Simulation summary

Q: What does r²SCAN give for Li3AuCl4 [P-1, No. 2]?
A: The theoretical minimum direct band gap is 2.91 eV and the theoretical band-gap energy (incl. SOC) is 2.70 eV.

Q: What does r²SCAN give for 1111-type SrFeAsF?
A: The density is 5.37 g/cm³, the decomposition energy ΔEd (compound minus competing phases) is -41 meV/atom and the atomization energy per atom is 4.59 eV/atom.

Q: What does r2SCAN+rVV10 give for ThHfTe5 [P2_1/m, No. 11]?
A: The decomposition energy ΔEd (compound minus competing phases) is 19 meV/atom.

Task: estimate the r2SCAN+D4 result for TaOI2 [C2/m, No. 12].
Answer: ΔEf -1.48 eV/atom

Task: estimate the r2SCAN+rVV10 result for Ti3O4F3 [Pmmm, No. 47].
Answer: total magnetic moment per atom 0.09 μB per atom

Q: What does r2SCAN+U+rVV10 give for Cs3Mn2Cl9 [Cm]?
A: The total magnetic moment per atom is 0.00 μB per atom.

Q: What does HSE06 give for Sr2LuNbO6 double perovskite?
A: The theoretical minimum direct band gap is 4.88 eV.

Q: What does r2SCAN+rVV10 give for CsBi2F7 [P-3m1, No. 164]?
A: The ΔEf is -2.69 eV/atom.

Q: What does r2SCAN+rVV10 give for Cs2NaIrF6 [R-3m, No. 166]?
A: The theoretical bandgap is 3.12 eV.

Q: What does r2SCAN+rVV10 give for KAgSe [P4/nmm]?
A: The shear elastic modulus is 15.2 GPa and the tensile modulus is 39.7 GPa.

Q: What does r²SCAN give for Y2Ni9Al8 [R-3m, No. 166] (non-spin-polarized)?
A: The density is 5.88 g/cm³, the atomization energy per atom is 4.78 eV/atom and the electronic density of states at the Fermi level N(EF) is 0.54 per eV per atom.

Q: What does r²SCAN give for ScIrAl [P-62m, No. 189]?
A: The shear elastic modulus is 32 GPa and the tensile modulus is 89 GPa.

Task: estimate the r²SCAN result for Z phase (CrNbN).
Answer: density 7.78 g/cm³, decomposition energy ΔEd (compound minus competing phases) 70 meV/atom, atomization energy per atom 5.73 eV/atom and electronic density of states at the Fermi level N(EF) 0.41 per eV per atom

Task: estimate the DD-r2SCANH with spin-orbit coupling result for Hg2InGa3Te8 [P-4, No. 81].
Answer: minimum direct energy gap less the fundamental gap with the dielectric-dependent hybrid DD-r²SCANH 0.00 eV

Q: What does r2SCAN+U give for Mn3Pd2F10 [P4_2/mnm, No. 136]?
A: The density is 4.66 g/cm³ and the decomposition energy ΔEd (compound minus competing phases) is 18 meV/atom.

Task: estimate the HSE06 result for Tl2HgO2 [Cmce, No. 64].
Answer: theoretical bandgap 1.87 eV

Q: What does r2SCAN+U give for NaBaFeRhO6 [R3, No. 146]?
A: The density is 5.71 g/cm³ and the decomposition energy ΔEd (compound minus competing phases) is 85 meV/atom.

Q: What does r²SCAN give for NaSi2BO6 [C2]?
A: The ΔEf is -2.66 eV/atom.

Q: What does r2SCAN+U give for SrNiF4 [Cmc2_1, No. 36]?
A: The average volume per atom is 13.4 Å³/atom.

Task: estimate the HSE06 result for CrF2 [P21/c].
Answer: largest site-resolved magnetic moment 3.13 μB, saturation magnetization 0.00 T and energy by which FM order is favored over the best competing order -4 meV per magnetic atom
Experimentally, it has an ordered moment of 4 μB (distorted rutile, for Cr).

Q: What does HSE06 give for LaAl2(BO3)3 [P321, No. 150]?
A: The theoretical minimum direct band gap is 7.37 eV.

Q: What does r2SCAN+rVV10 give for Sr5SnBr6 [C2/m, No. 12]?
A: The density is 3.73 g/cm³, the decomposition energy ΔEd (compound minus competing phases) is 71 meV/atom and the atomization energy per atom is 3.78 eV/atom.

Q: What does PBE give for Ta4RuC3 [R-3m, No. 166]?
A: The total magnetic moment per atom is 0.00 μB per atom.

Q: What does r²SCAN give for AlTiBO5 [P2_1, No. 4]?
A: The theoretical bandgap is 3.23 eV.

Task: estimate the r2SCAN+U result for calcite-type FeBO3.
Answer: largest site-resolved magnetic moment 4.05 μB, saturation magnetization 0.00 T and energy by which FM order is favored over the best competing order -111 meV per magnetic atom
As measured, FeBO3 (R-3c) has an ordered moment of 4.7 μB (for Fe, at 77 K) and a saturation magnetisation of 0.011 T (calcite type, 300 K, weak ferromagnetic moment).

Task: estimate the r²SCAN result for Li4MgNiSn2 [P-4m2, No. 115].
Answer: shear elastic modulus 34 GPa and tensile modulus 83 GPa

Q: What does PBE give for half-Heusler LaAuPb?
A: The ΔEf is -0.75 eV/atom.

Task: estimate the r2SCAN+U, with Ce³⁺ and U = 5 eV result for Ce2AlB9 [Cmmm, No. 65] (U: 5, valence: 3).
Answer: r2SCAN+U energy of the highest occupied 4f state -3.7 eV and lowest empty 4f level in r2SCAN+U 1.9 eV

Q: What does r2SCAN+U give for SrNiF6 [R-3m, No. 166]?
A: The average volume per atom is 12.1 Å³/atom.
In the lab, it shows a volume of 12.02 Å³/atom (diffraction).

Q: What does HSE06+D3 give for Li2ThN2 [P-3m1, No. 164]?
A: The ΔEf is -1.25 eV/atom.

Task: estimate the r²SCAN result for Li6SrON2 [R3m, No. 160].
Answer: density 2.81 g/cm³, decomposition energy ΔEd (compound minus competing phases) 37 meV/atom and atomization energy per atom 3.30 eV/atom

Task: estimate the r2SCAN+U result for CrCl2F [Immm, No. 71].
Answer: ΔEf -1.94 eV/atom